Simulation summary

Q: What does DD-r²SCANH give for BeCd₃Te₄ in I4̄2m?
A: The calculated energy band gap is 2.30 eV.

Task: estimate the SCAN result for MgMoN₂ in P6₃/mmc (ε_biax = +0.8% in the (112̄0) plane).
Answer: V/N 9.7 Å3/atom
As measured, unstrained MgMoN2 (P63/mmc) has a volume of 9.68 Å³/atom (298 K, diffraction).

Task: estimate the WC result for infinite-layer CaCuO₂.
Answer: density of states N(E) averaged over approximately E_F ± 0.2 eV 0.175 states/eV per atom and avg. Fermi velocity v_F 6.725 10⁵ m/s

Task: estimate the AM05 result for YSc₂GaN in P4/mmm.
Answer: V/N 17.8 Å3/atom

Task: estimate the HSE06 result for SrMgSSe in R3m.
Answer: calculated smallest direct gap 3.654 eV

Q: What does rVV10 give for WPd3Cu2 in P4/mmm?
A: The formation enthalpy is -0.06 eV atom⁻¹.

Task: estimate the PBEsol result for ZrAuLi2 in Pmm2.
Answer: Poisson's ratio (Voigt–Reuss–Hill average) 0.292, aggregate compressional wave velocity V_P 3.099 km s⁻¹, aggregate shear-wave velocity V_S 1.679 km s⁻¹ and elastic Debye temperature θ_D 213.8 K

Task: estimate the SCAN+rVV10 result for LiSrZrAu in F4̄3m.
Answer: calculated energy band gap 0.00 eV

Q: What does r2SCAN give for TiTaRu4Al2 in P4/mmm?
A: The formation enthalpy is -0.84 eV atom⁻¹.

Task: estimate the PBEsol result for TaTiSi4 in Amm2.
Answer: calculated energy band gap 0.00 eV

Task: estimate the HSE06 result for Ag₃InAl₆ in P3̄m1 (remark: doubtful).
Answer: density of states N(E) averaged over approximately E_F ± 0.2 eV 0.312 states/eV per atom

Q: What does r²SCAN+D3(BJ)-ATM give for ilmenite-type ZnTiO₃ (ε_biax = +1.2% in the (0001) plane)?
A: The V/N is 10.4 Å3/atom.

Q: What does r2SCAN give for Ga₂S₃ in Imm2 (ε_biax = -0.5% in the (001) plane)?
A: The strain energy per atom is 0.357 meV/atom and the average in-plane stress (tensile positive) is -0.419 GPa.

Q: What does AM05 give for Cu₂Ga₂SSe₃ in C2?
A: The calculated energy band gap is 0.37 eV.
Experimentally, CuGaS0.5Se1.5 (alloy, I-42d) has a band gap of 1.87 eV (experimental value quoted from Samanta).

Q: What does GAM give for Co₂Al₂SiGe in Imma (remark: doubtful)?
A: The V/N is 13.0 Å3/atom.

Task: estimate the PBEsol result for β-PbO₂ in P4₂/mnm (ε_biax = -1.2% in the (100) plane) (remark: without LO-TO splitting).
Answer: highest-frequency Γ mode without LO–TO splitting 614 1/cm
As measured, unstrained PbO2 (P42/mnm) has a highest zone-centre phonon of 653 cm⁻¹ (Raman).

Task: estimate the HSE06 result for CaGeTe₂ in R3̄m (at a pressure of 1 GPa).
Answer: calculated energy band gap 2.09 eV

Q: What does mBEEF give for ScGaAl₂N₄ in P3m1 (-1% strain applied along the [0001] axis)?
A: The strain energy per atom is 0.941 meV/atom and the uniaxial stress σ (positive in tension) is -2.365 GPa.

Task: estimate the EAM (force field) result for Zr2CoNi in P21/m (+1% biaxial strain in the (001) plane) (remark: doubtful: it relaxed to a cell whose proportions differ from the given one's by over 8%; without LO-TO splitting).
Answer: highest-frequency Γ mode without LO–TO splitting 271 1/cm

Task: estimate the DD-r²SCANH result for FrAuS in Cmcm.
Answer: calculated smallest direct gap 3.111 eV

Q: What does PBEsol give for BaSrMgSb₂ in Cmc2₁?
A: The V/N is 34.6 Å3/atom.

Task: estimate the MACE-MPA-0+D3(BJ) (machine-learned potential) result for BaAgBiS₃ in P2₁/m.
Answer: V/N 25.9 Å3/atom

Q: What does PET-OMat-S (machine-learned potential) give for Ti₄PtCu in P4/mmm?
A: The formation enthalpy is -0.40 eV atom⁻¹.

Task: estimate the PBEsol result for Zr₂TiAu in P4/mmm.
Answer: V/N 19.4 Å3/atom